Calculated properties

Within PET-OMAD-S (machine-learned potential), AgPb (P4/mmm) is found to have a cell volume per atom of 23 Å³/atom.
In the lab, unstrained ZnTe (F-43m) shows a volume of 28.08 Å³/atom (diffraction). Within LDA, ZnTe (F-43m) (+1% biaxial strain in the (001) plane) is found to have a cell volume per atom of 27 Å³/atom.
CsCl-type YCu was studied in PBE, where its cell volume per atom equals 21 Å³/atom.
Experimentally, AgCl (Fm-3m) has a volume of 21.33 Å³/atom (diffraction). rock-salt silver chloride (Fm-3m) was studied in r²SCAN, where its cell volume per atom equals 21 Å³/atom.
In experiments on ZrS (P4/nmm), the volume is 19.88 Å³/atom (diffraction). Within AM05, zirconium monosulfide (P4/nmm) is found to have a cell volume per atom of 17 Å³/atom.
In the lab, LuB2 (P6/mmm) shows a volume of 11.26 Å³/atom (diffraction). AlB2-type lutetium diboride (P6/mmm) was studied in r²SCAN, where its cell volume per atom equals 11 Å³/atom.
When CdIn2S4 (Fd-3m) is measured, the volume is 22.48 Å³/atom (diffraction). cadmium indium sulfide (Fd-3m) was studied in PBEsol, where its cell volume per atom equals 23 Å³/atom.
As measured, Y (P63/mmc) at ambient pressure has a volume of 33.01 Å³/atom (diffraction). hcp yttrium (under 4 GPa pressure) was studied in SCAN, where its cell volume per atom equals 30 Å³/atom.
2H-tin disulfide (+1% isotropic strain within the (0001) plane) was studied in SevenNet-l3i5+D3(BJ) (machine-learned potential), where its cell volume per atom equals 23 Å³/atom.
Experimentally, ZrN (Fm-3m) at ambient pressure has a volume of 11.99 Å³/atom (diffraction). rock-salt ZrN (Fm-3m) (at 5 GPa) was studied in PBEsol, where its cell volume per atom equals 12 Å³/atom.
Within Stillinger-Weber (force field), ordered Cd$_{0.75}$Hg$_{0.25}$S (P-4m2) is found to have a cell volume per atom of 25 Å³/atom.
In experiments on TaB2 (P6/mmm), the volume is 8.90 Å³/atom (diffraction). AlB2-type tantalum diboride was studied in PET-OMAD-S (machine-learned potential), where its cell volume per atom equals 9 Å³/atom.
When PbFI (P4/nmm) is measured, the volume is 26.33 Å³/atom (293 K, diffraction). PbFI (P4/nmm) was studied in PET-OMAD-S (machine-learned potential), where its cell volume per atom equals 26 Å³/atom.
In the lab, NaNCO (R3m) at ambient pressure shows a volume of 13.93 Å³/atom (diffraction). NaNCO (R3m) (under 8 GPa pressure) was studied in PBEsol, where its cell volume per atom equals 12 Å³/atom.
AsGaN$_2$ (P-4m2) was studied in PBEsol, where its cell volume per atom equals 13 Å³/atom.
BeHfSi (P6$_3$/mmc) was studied in PBEsol, where its cell volume per atom equals 14 Å³/atom.
In experiments on unstrained Na3P (P63/mmc), the volume is 23.32 Å³/atom (165 K, diffraction). Within r²SCAN, hexagonal sodium phosphide (+2% isotropic strain within the (0001) plane) is found to have a cell volume per atom of 24 Å³/atom.
In the lab, GaN (P63mc) shows a volume of 11.52 Å³/atom (diffraction). gallium nitride was studied in PBE+D3, where its cell volume per atom equals 12 Å³/atom.
In the lab, unstrained CdF2 (Fm-3m) shows a volume of 13.03 Å³/atom (diffraction). Within PBEsol, cubic cadmium fluoride (+2.25% isotropic strain within the (001) plane) is found to have a cell volume per atom of 13 Å³/atom.
Measurements on LiPt2 (Fd-3m) find a volume of 18.29 Å³/atom (diffraction). LiPt$_2$ (Fd-3m) was studied in PBE, where its cell volume per atom equals 17 Å³/atom.
When unstrained ZnS (F-43m) is measured, the volume is 19.78 Å³/atom (diffraction). zinc-blende ZnS (F-43m) (+0.8% biaxial strain in the (001) plane) was studied in PET-OMat-S (machine-learned potential), where its cell volume per atom equals 20 Å³/atom.
cubic aluminum phosphide (+1% isotropic strain within the (001) plane) was studied in GFN1-xTB (tight binding), where its cell volume per atom equals 22 Å³/atom.
Within PET-OMat-S (machine-learned potential), rock-salt CaSe (Fm-3m) (-1% biaxial strain in the (001) plane) is found to have a cell volume per atom of 26 Å³/atom.
Experiment gives ZnO (P63mc) at ambient pressure a volume of 11.80 Å³/atom (diffraction). Within PET-MAD-S 1.6 (machine-learned potential), zinc oxide (under 2 GPa pressure) is found to have a cell volume per atom of 12 Å³/atom.